Simulation summary

Mn2GeSe4 [Pnma]; r2SCAN; theoretical density 5.04 g cm⁻³; energy relative to competing phases 6 meV per atom; cohesive energy Ec 3.59 eV per atom; vs experiment: Mn2GeSe4 (orthorhombic): density 5.062 g/cm³ (X-ray density from lattice parameters)
K4 O5 Te1 [I4], start: HSE06; GW (G0W0 from HSE06); theoretical bandgap energy 5.13 eV
KMnO2 [I-42d]; r2SCAN; largest local moment 2.95 Bohr magnetons; μ_0M_s 0.00 T; energetic preference for ferromagnetism over the lowest-lying alternative ordering -80 meV per magnetic atom
lithium molybdenum fluoride LiMoF4 [Cmmm]; r2SCAN+U; theoretical density 4.14 g cm⁻³
Y(OH)Se·H2O [Pma2]; r2SCAN+rVV10; formation energy from the elements -1.69 eV per atom
NaFeAs (sodium iron arsenide) [P4/nmm]; PBEsol; largest local moment 1.21 Bohr magnetons; μ_0M_s 0.00 T; absolute DOS spin polarization at EF 0.0 %; energetic preference for ferromagnetism over the lowest-lying alternative ordering -25 meV per magnetic atom; vs experiment: ordered moment 0.17 μB (for Fe)
cobalt ruthenium phosphide CoRuP [F-43m]; LDA; theoretical density 8.65 g cm⁻³; total density of states (TDOS) at EF 1.20 per eV per atom
intermetallic LuMnGa [P-62m]; r2SCAN; volume 19.3 Å³ per atom